Calculated properties

When the point defect Zn(Co) in Ag1 Co1 F4 (P2/m, #10) (1-in-4 replacement) is calculated with r2SCAN meta-GGA, the total magnetization of the cell is 3 μ_B and the largest atomic spin magnetic moment is 3.172 μ_B.

When TiRu5Si4 (P4/mmm) is calculated with PET-MAD-S 1.6 (machine-learned potential), the volume is 12.8 Å³ per atom.

When Au1 In1 O2 (R-3m, #166) is calculated with r2SCAN meta-GGA, the volume is 14.8 Å³ per atom.

When the point defect Zr(Mg) in antifluorite magnesium germanide (Fm-3m, #225) (1-in-16 replacement) is calculated with r2SCAN meta-GGA, the a-axis lattice constant is 6.379 Å, the mean distance between the dopant and its 4 nearest neighbours is 2.753 Å and the change in average atomic volume is 0.616 %.

We ran HSE06@PBE on P substituting for O in BaSrO2 (P-6m2) (1 in 18) and found that its calculated widest gap in the density of states around EF is 1.538 eV, its calculated energy gap between occupied and unoccupied states is 1.534 eV, its total magnetization of the cell is 1 μ_B and its largest atomic spin magnetic moment is 0.229 μ_B.

When the (010) surface plane of Nb1 Pt1 Si1 (Pnma, #62) (3.8-Å-thick slab) is calculated with BEEF-vdW (remark: doubtful: it includes the strain energy of another functional's geometry), the surface energy σ is 2.26 J/m².

When the (100) surface plane of Ag1 Ge1 In1 O4 (I-4, #82) (8.1-Å-thick slab) is calculated with GGA-PBEsol, the surface energy σ is 0.72 J/m².

We ran GGA-PBEsol on Al1 Ga2 Hf2 (Fdd2, #43) and found that its DOS within ~0.4 eV of EF is 0.493 states/eV per atom.

When As substituting for S (site 3 of 3) in TaMo3S6Se2 (P-6m2) (1 in 18) is calculated with PET-MAD-S 1.6 (machine-learned potential) (remark: doubtful: it includes the strain energy of another functional's geometry), the ΔE_sub is 1.42 eV.

We ran HISS on a neutral Zr interstitial in Zr2Ir3PtSi4 (P-4m2) (30-atom cell) and found that its DOS within ~0.4 eV of EF is 0.230 states/eV per atom.

When the (010) surface of BaScAuS3 (P21/m) (9.8 Å film) is calculated with r2SCAN meta-GGA, the valence band maximum below the vacuum level is 5.09 eV.

When ordered AgAlS0.5Te1.5 (C2, #5) is calculated with r2SCAN meta-GGA, the electron effective mass is 0.17 mₑ.

We ran r2SCAN meta-GGA on a neutral Au interstitial in Cs2AuMnBr6 (I4/mmm) (30-atom cell) and found that its largest atomic shift in the host crystal is 0.471 Å.

We ran PET-MAD-S 1.6 (machine-learned potential) on SrNiSO2 (Cmcm) and found that its volume is 15.0 Å³ per atom.

When a 2D sheet of S6 Sn2 Ti1 is calculated with r2SCAN meta-GGA, the calculated widest gap in the density of states around EF is 0.842 eV and the calculated energy gap between occupied and unoccupied states is 0.842 eV.

When the point defect Nb(Si) in hexagonal diamond silicon (1-in-36 replacement) is calculated with r2SCAN meta-GGA, the calculated widest gap in the density of states around EF is 0.233 eV and the calculated energy gap between occupied and unoccupied states is 0.000 eV. In experiments on undoped Si (4-layer polytype, P63/mmc), the band gap is 1.2 eV (optical transmission).

We ran GGA-PBEsol on Mo1 Ti1 V2 (Fm-3m, #225) and found that its softest optical mode frequency at q = 0 (negative if unstable) is 163.3 cm⁻¹.

When the point defect Cu(Rh) in Pd13 Rh2 (P-1, #2) (1-in-4 replacement) is calculated with HISS (remark: doubtful: the cell isn't fully relaxed), the DOS within ~0.4 eV of EF is 0.402 states/eV per atom, the spin polarization near the Fermi level is -60.56 %, the total magnetization of the cell is 15.87 μ_B and the largest atomic spin magnetic moment is 1.790 μ_B.

When the neutral point defect Vac(Mo) in Mo2 Nb1 Si8 W1 (I4/mmm, #139) (24-atom supercell) is calculated with r2SCAN meta-GGA, the DOS within ~0.4 eV of EF is 0.270 states/eV per atom.

We ran HSE06 hybrid DFT on Cd3Zn2S3Te2 (Cm) and found that its min. internuclear distance is 2.347 Å.

We ran DD-RSH-CAM on delafossite CuAlO2 (R-3m) and found that its calculated widest gap in the density of states around EF is 4.462 eV and its calculated energy gap between occupied and unoccupied states is 4.462 eV.

We ran GGA-PBEsol on Hf2 N6 Sc1 Zr3 (C2/m, #12) and found that its bulk modulus B0 is 265 GPa.

We ran PET-MAD-S 1.6 (machine-learned potential) on the neutral point defect Vac(Y) in Cu1 Ga4 Pd3 Y2 (P-4m2, #115) (30-atom supercell, elemental reference states) (remark: doubtful: it relaxed to a cell whose proportions differ from the given one's by over 8%) and found that its E_form is 4.04 eV.

We ran HISS on the (11-20) surface plane of Cr1 Mo1 N4 V2 (P3m1, #156) (4.1-Å-thick slab) and found that its calculated electronic band gap is 0.00 eV.

We ran r2SCAN meta-GGA on Bi substituting for Te in In4TeS3 (Pm) (1 in 4) and found that its a-axis lattice constant is 4.915 Å, its length of lattice vector b is 4.026 Å, its cell length c is 10.97 Å, its mean distance between the dopant and its 3 nearest neighbours is 2.938 Å and its change in average atomic volume is -0.613 %.

When the point defect P(Te) (site 2 of 5) in Pt4 Se5 Te5 Ti1 (P3m1, #156) (20% P-doped) is calculated with rVV10, the DOS within ~0.4 eV of EF is 0.397 states/eV per atom, the total magnetization of the cell is 0.000 μ_B and the largest atomic spin magnetic moment is 0.000 μ_B.

When the (10-10) surface plane of Ba1 Ga1 Pd2 (R-3m, #166) (7.6-Å-thick slab) is calculated with SOGGA, the calculated electronic band gap is 0.00 eV.

We ran GGA-PBEsol on BaZnBiSb (I4/mmm) and found that its a-axis lattice constant is 4.532 Å, its cell length c is 23.24 Å, its density is 7.423 g cm⁻³, its mean NN distance is 3.051 Å and its min. internuclear distance is 2.756 Å.

When the neutral point defect Rh(i) in In5 Rh1 (I4/mcm, #140) (24-atom supercell) is calculated with HSE06 hybrid DFT, the DOS within ~0.4 eV of EF is 0.301 states/eV per atom.

We ran HSEsol on Ca1 In1 Zn1 (Pnma, #62) and found that its DOS within ~0.4 eV of EF is 0.339 states/eV per atom.

We ran r2SCAN meta-GGA on the neutral point defect Vac(Te) in Cr2 Te4 Zn1 (Fd-3m, #227) (28-atom supercell, elemental reference states) and found that its E_form is 2.42 eV.

When the point defect Ag(Ni) in Ir4 Ni1 (R-3m, #166) (1-in-7 replacement) is calculated with DFT-LDA (remark: doubtful: it includes the strain energy of another functional's geometry), the ΔE_sub is 0.91 eV.